## ZnBe₃Se₄ in P4̄3m
PBEsol results
remark: without LO-TO splitting
highest-frequency Γ mode without LO–TO splitting: 555 cm-1

## indium oxide in P6₃/mmc
PBEsol results
remark: without LO-TO splitting
highest-frequency Γ mode without LO–TO splitting: 600 cm-1
measured: In2O3 (cubic bixbyite, Ia-3): highest zone-centre phonon 628 cm⁻¹ (powder, 300 K, Raman scattering)